First-principles data

At the PET-OMat-S (machine-learned potential) level, W₃Cu₂Al₃ (P3m1) shows an enthalpy of formation of 0.15 eV per atom.

According to HSE06 hybrid DFT, ordered Hg₀.₂Zn₀.₈Te (R3m) (+1.5% uniaxial strain along [1-100]) (remark: without LO-TO splitting) has a top zone-centre optical mode of 194 cm^-1.

At the PET-OMat-S (machine-learned potential) level, Li2RbPS4 (I-42m) shows a volume of 23.0 A^3/atom.

At the DFT (PBEsol) level, Ti₂VC₂Si (P6̄m2) shows a bulk resistivity at room temperature of 38.3 micro-ohm cm.

At the optB88-vdW level, Cs₂GeCl₅I (I4mm) (+1.5% biaxial strain in the (110) plane, other dimensions held) shows a calculated smallest direct gap of 1.114 eV.

According to OFR2, NiNbAl₂ (P4/mmm) has a volume of 14.2 A^3/atom.

Measurements on BaTiO3 (R3m) find a volume of 12.85 Å³/atom (diffraction). At the PBEsol+U level, rhombohedral barium titanate (R3m) (remark: doubtful) shows a volume of 12.8 A^3/atom.

According to rVV10, In₅AlP₅As (P3m1) (remark: doubtful: the gap is so narrow that the bands may be crossed or inverted) has a calculated smallest direct gap of 0.063 eV.

According to WC, Ba₂GaSi₅In₂ (Amm2) (remark: doubtful: it includes the strain energy of another functional's geometry) has a mixing energy relative to BaGa₃In and BaSi₃In in the I4mm structure of 11.00 meV/atom.

At the r2SCAN+rVV10 level, GaBNAs (Amm2) shows an enthalpy of formation of -0.35 eV per atom.

According to r2SCAN meta-GGA, ordered Sc₀.₇₅In₀.₂₅N (C2/m) has a volume of 11.8 A^3/atom.

According to r2SCAN meta-GGA, ScRbO₂ (P6₃/mmc) has an enthalpy of formation of -2.66 eV per atom.

At the EAM (force field) level, Ti₄MoCo₃ (P4/mmm) shows a c44 of 86.82 GPa, a Poisson's ratio (Voigt–Reuss–Hill average) of 0.343, a longitudinal wave velocity of the polycrystalline aggregate of 5.546 km s⁻¹, a polycrystalline shear wave velocity of 2.712 km s⁻¹ and an elastic Debye temperature θ_D of 368.6 K.

At the r2SCAN meta-GGA level, Ti₃Pt₃Ge₂C (I4̄m2) (remark: doubtful) shows a mean electronic dielectric constant ε_∞ of 18.84 and a long-wavelength refractive index n_∞ averaged over polarisation directions of 4.340.

At the r2SCAN meta-GGA level, Nb₃Si₅As (C2) (on the lattice of Nb3Ge5As) shows a lowest q = 0 optical phonon frequency ν_opt (minus sign if imaginary) of 130.9 cm^-1.

According to PET-OMAD-S+D3(BJ) (machine-learned potential), BaTeWO6 (P3) has a lowest q = 0 optical phonon frequency ν_opt (minus sign if imaginary) of 77.14 cm^-1.

Measurements on La2O3 (C-form, Ia-3) find an optical gap of 5.6 eV (film, onset of strong absorption, UV absorption edge). At the HSE06 hybrid DFT level, A-type lanthanum oxide (-1.5% uniaxial strain along [11-20]) shows a calculated smallest direct gap of 5.450 eV.

At the PET-OMat-S (machine-learned potential) level, In₃GaP₃Sb (R3m) (+3% uniaxial strain along [1-100]) shows a total energy per atom referenced to zero strain of 6.207 meV/atom and a σ_uniaxial (tensile > 0) of 2.436 GPa.

At the r2SCAN meta-GGA level, LiLa₂AuO₂Te₂ (P4̄m2) (remark: without LO-TO splitting) shows a top zone-centre optical mode of 408 cm^-1.

At the OFR2 level, MgSO₄ (magnesium sulfate) (I4̄) (+1% uniaxial strain along [001], other dimensions held) shows a total energy per atom referenced to zero strain of -0.056 meV/atom and a σ_uniaxial (tensile > 0) of 0.191 GPa.

At the r2SCAN meta-GGA level, RhAu2Zn3 (P4/mmm) shows a DOS within ~0.4 eV of E_F of 0.252 states/eV per atom.

According to DFT (PBEsol), ZnInAsS (R3m) has a G_H of 26.82 GPa, a Young's modulus (Voigt–Reuss–Hill average) of 70.18 GPa, a c11 of 100.7 GPa, a c12 of 42.24 GPa, a c13 of 37.25 GPa and a c33 of 115.5 GPa.

According to PET-OMAD-S (machine-learned potential), GaAlS₂Se (Cm) (+0.5% biaxial strain in the (100) plane) has a volume of 22.6 A^3/atom.

At the revTPSS level, Cs2SrZn2S4 (C2/m) shows a calculated E_gap of 2.55 eV.

According to HISS, Lu₂Pt₂Ga (C2/m) has a volume of 19.8 A^3/atom.

At the HSE12s level, BaMgAg₂V₂O₈ (P3̄) (+2.25% uniaxial strain along [1-100]) shows a lowest q = 0 optical phonon frequency ν_opt (minus sign if imaginary) of 42.69 cm^-1.

According to M08-SO, AuGaTe2 (P1) (+0.5% biaxial strain in the (001) plane) has a calculated smallest direct gap of 2.961 eV.

At the r2SCAN+rVV10 level, SnWSSe₃ (P3m1) (remark: without LO-TO splitting) shows a top zone-centre optical mode of 366 cm^-1.

According to DFT (PBEsol), Zr2AgSi (P4/mmm) (on the lattice of Zr2AgAl) has a ρ_0 × λ (∥ c) of 27.82 10⁻¹⁶ Ω m².

According to MS-PBEl, SrMgAgSn2 (F222) has a volume of 26.7 A^3/atom.

According to PET-OMat-S (machine-learned potential), HfZrVN₃ (P6₃mc) has an enthalpy of formation of -1.43 eV per atom.

According to r2SCAN meta-GGA, TiTa₂Pt (Ama2) has a volume of 16.7 A^3/atom.